Calculations on the (1 1 0) surface of anatase IrO2 (I4_1/amd, no. 141) (4.1 Å thick film) with r2SCAN+D3(BJ) yield an electron work function of 5.3 eV. Calculations on the (001) surface of rock-salt TaC (Fm-3m) (9.0 Å film) with RPBE yield an electron work function of 3.4 eV. In the lab, it shows a work function of 4.3 eV ((001) face, experiment quoted from Aizawa).